crystal & symmetry & case & method & remark & result & experimental value \\
\hline
scheelite ZrGeO$_4$ & - & - & GGA-PBEsol & without LO-TO splitting & maximum zone-center phonon frequency (no LO-TO splitting) 764 cm^-1 & highest zone-centre phonon = 802 cm⁻¹ (powder, Raman spectroscopy) \\
monoclinic LaAu$_3$GaAl & P2/m & - & PET-OMat-S (machine-learned potential) & - & G$_{Hill}$ 35.57 GPa; modulus of elasticity (Hill average) 95.09 GPa; Poisson's ratio ν$_H$ in the Hill approximation 0.337; longitudinal wave speed c$_L$ in a polycrystal 3.575 km s⁻¹; S-wave velocity of the polycrystalline material 1.775 km s⁻¹; Debye temperature derived from elastic moduli 217.6 K & - \\
tetragonal P$_2$TaOsO$_8$ & I$\bar{4}$ & - & GGA-PBE & - & maximum local spin moment 3.288 Bohr magnetons & - \\
3R-InSe & - & - & GLLB-SC & - & hole eff. mass (directional harmonic avg.) 0.178 mₑ & hole mass = 0.17 m_e (gamma-rhombohedral, along c, quoted measured value from earlier work) \\
rock-salt ScN & Fm-3m & -1.2% uniaxial strain along [110] & GGA-PBE & without LO-TO splitting & maximum zone-center phonon frequency (no LO-TO splitting) 304 cm^-1 & ScN (Fm-3m): highest zone-centre phonon = 340.7 cm⁻¹ (film, spectroscopic ellipsometry) \\
trigonal Ti$_4$In$_2$CO & P$\bar{3}$m1 & - & MACE-MPA-0 (machine-learned potential) & without LO-TO splitting & maximum zone-center phonon frequency (no LO-TO splitting) 520 cm^-1 & - \\
orthorhombic ordered Ge$_{1.5}$Si$_{1.5}$N$_4$ & Imm2 & (001) biaxial strain, ε = +3% & r2SCAN meta-GGA & - & calculated E$_g$^dir 2.375 eV & - \\
orthorhombic Eu$_2$Zn$_5$Al & Cmcm & - & PBE+U & - & maximum local spin moment 6.760 Bohr magnetons & - \\